- In2SnTeO8 (Cmmm), at 2 GPa: MACE-MPA-0+D3(BJ) (machine-learned potential) lowest optical phonon at the zone centre (negative if imaginary) 69.56 cm⁻¹
- Ag2GeS3 (Cc, #9): DFT (PBEsol) volume 21.5 Å³ per atom [expt.: Ag2GeS3 (Cmc21): volume = 22.06 Å³/atom (diffraction)]
- KN3 (R-3m, #166), +4.5% shear strain between [1-100] and [11-20]: PET-OMat-S+D3(BJ) (machine-learned potential) energy relative to the unstrained cell 0.751 meV/atom, shear stress 0.235 GPa
- Po3Se2S4 (P1, #1): optB86b-vdW (remark: doubtful: it includes the strain energy of another functional's geometry) energy of mixing from PoSe2 and PoS2 in the C2/m structure 7.779 meV/atom
- Pt4VMnTa2 (Cmmm, #65): PBEsol+DMFT largest lasting moment of a d shell in the paramagnet 2.987 μB, largest instantaneous moment of a d shell 3.280 μB
- BiSn3In2Au4Sb2 (I-42m, #121): r2SCAN+SOC energy of formation -0.05 eV per atom
- alpha-GaN, +3% biaxial strain in the (10-10) plane: GAM (remark: without LO-TO splitting) top optical phonon 592 cm⁻¹ [expt.: unstrained GaN (P63mc): highest zone-centre phonon = 692 cm⁻¹ (300 K, inelastic x-ray scattering)]
- BiLu2SbO8 (C2, #5): SevenNet-l3i5 (machine-learned potential) bulk modulus 132 GPa
- Sn4HfSe10 (P-3m1, #164): hybrid DFT (HSE06) computed band gap 1.20 eV
- BaAl2O4 (P6322), +1.8% shear strain between [1-100] and [0001]: hybrid DFT (HSE06) computed band gap 5.63 eV [expt.: unstrained BaAl2O4 (P63): band gap = 5.8 eV (approximate)]
- TiHf5S6 (P-62m, #189), +2% biaxial strain in the (0001) plane: PET-OMAD-S (machine-learned potential) volume 16.8 Å³ per atom
- Al5PtTaTi (Pmm2, #25): PET-OMat-S (machine-learned potential) lowest optical phonon at the zone centre (negative if imaginary) 88.85 cm⁻¹
- Cu2NaAsTe4 (I-42m, #121): DFT (PBEsol) volume 28.9 Å³ per atom
- Ge2PtSe5S (Cm, #8): r2SCAN+rVV10 hole mass (harmonic mean over directions) 0.505 m_e, highest zone-centre vibration of the computed cell 319.6 cm⁻¹, energy of mixing from Ge2PtS6 and Ge2PtSe6 in the C2/m structure 9.726 meV/atom
- Al2Pt3Sc (P4/mmm, #123): vdW-DF-C09 volume 15.4 Å³ per atom
- Ag2InGaS4 (I-4): DFT (PBEsol) (remark: without LO-TO splitting) top optical phonon 336 cm⁻¹
- PbSi7 (P3m1, #156): DFT (r2SCAN) lowest optical phonon at the zone centre (negative if imaginary) 49.21 cm⁻¹
- ordered In0.5Al0.5As0.75Sb0.25 (R3m, #160): hybrid DFT (HSE06) computed band gap 0.23 eV
- Sn2SrCs2Se2S2 (C2/m, #12): DFT (r2SCAN) (remark: without LO-TO splitting) top optical phonon 283 cm⁻¹
- ZrVSn (P4/nmm): HSE12s volume 19.3 Å³ per atom
- Tl2Ga2Se3Te (R3m): revPBE0 computed smallest direct gap 0.995 eV
- K2NiF4-type SnBa2O4, +0.8% biaxial strain in the (001) plane: TM energy relative to the unstrained cell 1.367 meV/atom, mean in-plane stress, positive in tension 1.578 GPa
- TiSeTe (P-3m1): rVV10 lattice constant a 3.694 Å, lattice constant c 12.71 Å, density 5.625 g/cm³, mean distance to the nearest neighbour 2.695 Å [expt.: TiSeTe (CdI2 type, P-3m1): density = 5.79 g/cm³ (X-ray diffraction)]
- PbZnF6 (R-3, #148), +1% uniaxial strain along [1-100]: GW (G₀W₀@r2SCAN) computed band gap 5.13 eV